Calculated properties

Q: What does DFT-HSE06 give for CSe2 (P-3m1)?
A: The density of electronic states g(E) within roughly 0.2 eV on either side of the Fermi level is 0.480 states/eV per atom and the average electron speed at the Fermi level is 7.470 10⁵ m/s.

Task: estimate the MACE-MPA-0 (machine-learned potential) result for ZrCo<sub>2</sub>NiSi<sub>5</sub> (P3m1).
Answer: Hill shear modulus 53.16 GPa, Young's modulus E in the Hill approximation 143.8 GPa, single-crystal elastic constant C11 238.5 GPa, single-crystal elastic constant C12 118.0 GPa, single-crystal elastic constant C13 130.6 GPa and single-crystal elastic constant C33 223.9 GPa

Q: What does TASK give for UGe<sub>2</sub> (Cmmm)?
A: The density of electronic states g(E) within roughly 0.2 eV on either side of the Fermi level is 0.963 states/eV per atom, the spin polarization around the Fermi energy is 48.74 % and the highest spin moment of any atom is 2.109 Bohr magnetons.
In the lab, it shows an ordered moment of 1.4 μB (orthorhombic, for U, quoted from earlier experiment).

Task: estimate the DFT-HSE06 result for Rh<sub>3</sub>Ni<sub>3</sub>Cu (Cm).
Answer: density of electronic states g(E) within roughly 0.2 eV on either side of the Fermi level 0.491 states/eV per atom, spin polarization around the Fermi energy -31.31 % and highest spin moment of any atom 1.166 Bohr magnetons

Task: estimate the DFT-r2SCAN result for Ag5Li3 (P4/mmm).
Answer: heat of formation -0.05 eV per atom

Task: estimate the optB88-vdW result for TaNb<sub>4</sub>MoC<sub>3</sub> (Cm).
Answer: density of electronic states g(E) within roughly 0.2 eV on either side of the Fermi level 0.404 states/eV per atom

Task: estimate the MACE-MPA-0 (machine-learned potential) result for Hf<sub>2</sub>ZrTiO<sub>8</sub> (C2/m) (under biaxial strain of +1.5% in the (001) plane).
Answer: volume 12.5 Å^3/atom

Q: What does MACE-MPA-0 (machine-learned potential) give for Zr<sub>2</sub>ScCo<sub>3</sub> (Immm)?
A: The heat of formation is -0.30 eV per atom.